Ti6HfSiC4 (space group P-6m2) / DFT-HSE06 / lowest zone-center optical phonon frequency (negative if imaginary): 49.83 cm⁻¹
BaAu2Sn2 (space group I4/mmm), +3% shear strain between [110] and [001] / DFT-PBEsol / lowest zone-center optical phonon frequency (negative if imaginary): 44.91 cm⁻¹
Mg2ZrO4 (space group C2/m, no. 12) / DFT-r2SCAN / lowest zone-center optical phonon frequency (negative if imaginary): 157.3 cm⁻¹ / isotropic average of the lattice thermal conductivity tensor at 300 K: 13.44 W m-1 K-1 / average κ_L at 300 K (isotopically pure): 13.60 W m-1 K-1
LiMgHgBi (space group F-43m) / PET-OMat-S (machine-learned potential) / lowest zone-center optical phonon frequency (negative if imaginary): 56.99 cm⁻¹
InSbGeTe4 (space group R3m, no. 160), ε_biax = -2% in the (0001) plane / r2SCAN+rVV10 / lowest zone-center optical phonon frequency (negative if imaginary): 26.71 cm⁻¹
LuTaO4 (space group C2/m) / DFT-PBEsol / lowest zone-center optical phonon frequency (negative if imaginary): 53.52 cm⁻¹ / average ε_∞: 4.131 / isotropic average of the lattice thermal conductivity tensor at 300 K: 7.472 W m-1 K-1 / average κ_L at 300 K (isotopically pure): 7.475 W m-1 K-1 / n_∞ (orientational average): 2.033 [observed: LuTaO4 (M'-type fergusonite, P2/a, P2/c): electronic permittivity 4.18 (ceramic, 300 K, infrared reflectivity fit)]
InGaPAs (space group P3m1) / WC / lowest zone-center optical phonon frequency (negative if imaginary): 50.89 cm⁻¹
PbHg2ZnS4 (space group I-42m) / DFT-PBEsol / lowest zone-center optical phonon frequency (negative if imaginary): 21.82 cm⁻¹
SrAu2PdGe (space group Imm2, no. 44) / PET-MAD-S 1.6 (machine-learned potential) (remark: doubtful: it relaxed to a cell whose proportions differ from the given one's by over 8%) / lowest zone-center optical phonon frequency (negative if imaginary): 31.02 cm⁻¹
Ga4As2BiP (space group I-4, no. 82), ε_biax = +0.8% in the (110) plane / GFN1-xTB (tight binding) / lowest zone-center optical phonon frequency (negative if imaginary): 48.46 cm⁻¹
Ti2Nb3N5 (space group P-6m2, no. 187) / PET-OMat-S (machine-learned potential) / lowest zone-center optical phonon frequency (negative if imaginary): 106.0 cm⁻¹
InAlN2 (space group R3m, no. 160), ε_biax = -0.8% in the (10-10) plane / DFT-r2SCAN / lowest zone-center optical phonon frequency (negative if imaginary): 144.1 cm⁻¹ / isotropic average of the lattice thermal conductivity tensor at 300 K: 86.17 W m-1 K-1 / 300 K lattice thermal conductivity (LTC) transverse to the c axis: 94.76 W m-1 K-1 / c-axis lattice thermal conductivity at 300 K: 68.99 W m-1 K-1 / average κ_L at 300 K (isotopically pure): 87.21 W m-1 K-1
Sc3PtNi2 (space group P4/mmm) / DFT-PBEsol / lowest zone-center optical phonon frequency (negative if imaginary): 79.77 cm⁻¹ / ab-plane electron-phonon resistivity at 300 K: 10.54 micro-ohm cm / 300 K lattice-scattering resistivity along c: 11.49 micro-ohm cm / λ_e-ph: 0.322 / electron MFP at 300 K: 7.552 nm
LiNa2BiBr6 (space group R3) / DFT-PBEsol / lowest zone-center optical phonon frequency (negative if imaginary): 44.75 cm⁻¹ / average ε_∞: 3.522 / n_∞ (orientational average): 1.877 / extraordinary minus ordinary refractive index: -0.168
Sc5SbAs4 (space group Immm) / PET-OMAD-S (machine-learned potential) / lowest zone-center optical phonon frequency (negative if imaginary): 65.06 cm⁻¹
Pd2AuSn2 (space group P3m1, no. 156), 3 GPa / DFT-HSE06 / lowest zone-center optical phonon frequency (negative if imaginary): 55.44 cm⁻¹